Simulation summary

GeSiO4 (space group Cmmm), (100) surface, 9.1 Å film by HSE06@PBE => IP 9.19 eV
Cd2SSe (space group No. 156) by GLLB-SC => calculated E_gap 1.71 eV
HInO2 (space group No. 31), F-for-O substitution (4-fold site), substituted fraction x = 1/16 by PBE => lattice constant a 3.374 Å, lattice parameter b 4.690 Å, c 5.423 Å, relative change in volume per atom 2.927 %
Sn2S3Se (space group No. 6) by HSEsol => calculated E_gap 1.60 eV
SnPtS2Se2 (space group No. 156), neutral Se antisite on the Pt site, 24-atom host supercell, chemical potentials taken from the elemental phases by MACE-MPA-0 (machine-learned potential) (remark: doubtful: it includes the strain energy of another functional's geometry) => E_form 2.20 eV
CaBi2 (space group No. 63), (001) surface plane, 9.1 Å thin film by PBEsol => surface formation energy 0.60 J m⁻²
TaWN2 (space group P3m1), (11-20) surface, 4.5 Å film by PBEsol => work function φ 3.54 eV
MoW2S6 (space group No. 8) by GFN1-xTB (tight binding) => mean atomic volume 17.1 Å3/atom
tungsten dioxide, thin (100)-oriented layer, roughly 10 angstroms thick by PBE => lattice constant a 2.702 Å, lattice parameter b 4.992 Å, nearest-neighbor distance averaged over all atoms 1.941 Å, height difference Δz between the highest and lowest atoms 10.08 Å
NbSnS4 (space group No. 156) by PBE => average DOS within approximately ±0.4 eV of the Fermi level 0.327 states/eV per atom
zinc oxide, (10-10) surface plane, 5.6 Å thin film by PBEsol => IP 5.88 eV; vs experimental value: ionisation energy = 8 eV ((10-10) face)
Ga2AlAs3 (space group No. 156), neutral Ga antisite on the As site (next to 1 Al and 3 Ga), 54-atom host supercell, chemical potentials taken from the elemental phases by optB86b-vdW (remark: doubtful: it includes the strain energy of another functional's geometry) => E_form 2.05 eV
ZrTiCSe (space group R3m), neutral Zr interstitial, 28-atom cell by PBEsol => average DOS within approximately ±0.4 eV of the Fermi level 0.447 states/eV per atom
Cs5Cl3Br2 (space group No. 65), neutral Cs vacancy (site 2 of 3), 30-atom host supercell, chemical potentials taken from the elemental phases by PW91 (remark: doubtful: it includes the strain energy of another functional's geometry) => E_form 4.31 eV
Pt3ZnO6 (space group No. 65) by PBE => ΔHf -0.70 eV per atom
HfTi2 (space group No. 187), (11-20) surface plane, 9.3 Å thin film by PET-OMAD-S (machine-learned potential) => surface formation energy 1.78 J m⁻²
KBi2 (space group I41/amd), Sr substituting for K, under +3.6% of biaxial strain in the (001) plane, 12.5% Sr by PBEsol => lattice constant a 6.922 Å
ZrTi4N5 (space group No. 87), neutral Ti vacancy, 30-atom host supercell, chemical potentials taken from the elemental phases by LDA (remark: doubtful: it includes the strain energy of another functional's geometry) => E_form 3.72 eV
Hf2Zr2CN3 (space group No. 160), B-for-N substitution (next to 6 Zr), substituted fraction x = 1/12 by PBEsol => average DOS within approximately ±0.4 eV of the Fermi level 0.275 states/eV per atom
In2Ga2P3As (space group No. 35), neutral In vacancy, calculated in a cell of 32 atoms by PBE (remark: doubtful) => total magnetization of the cell 0.917 μB
MoSeTe (space group P-3m1) by GLLB-SC => directional harmonic mean hole mass ⟨1/mh*⟩⁻¹ 1.254 m_e
ferroelectric lithium niobate (space group No. 161), (11-20) surface plane, 10.4 Å thin film by PBE => electron affinity χ 3.53 eV; vs experimental value: LiNbO3 (R3c): electron affinity = 1.5 eV
TaNbAsP (space group No. 44) by LDA => average DOS within approximately ±0.4 eV of the Fermi level 0.219 states/eV per atom, Voigt–Reuss–Hill shear modulus 115.5 GPa, VRH Young's modulus 292.1 GPa
alpha′-FeCo by LDA => magnetization M 2.30 μB/atom; vs experimental value: saturation moment per atom = 2.4 μB (nearly complete atomic order)